Calculated properties

compound; space group; theory; remark; highest Γ-point phonon frequency [1/cm]; measured
trigonal BeZnS2; P3m1; PET-OMAD-S (machine-learned potential); without LO-TO splitting; 569; -
trigonal RuTi2C2N; P-3m1; GGA-PBEsol; without LO-TO splitting; 637; -
rhombohedral K4ZnAs2; R-3m; GGA-PBEsol; without LO-TO splitting; 324; -
AlNbCO; P3m1; GGA-PBEsol; without LO-TO splitting; 759; -
trigonal AuCuSn2; P-3m1; MACE-MPA-0 (machine-learned potential); without LO-TO splitting; 178; -
HfNbC2; P4/mmm; PET-OMat-S (machine-learned potential); without LO-TO splitting; 599; -
rock-salt AgBr; -; GGA-PBEsol; without LO-TO splitting; 87; highest zone-centre phonon = 85 cm⁻¹ (25 K, far-infrared reflection)
tetragonal InAl2As3; I-4m2; GGA-PBEsol; without LO-TO splitting; 368; -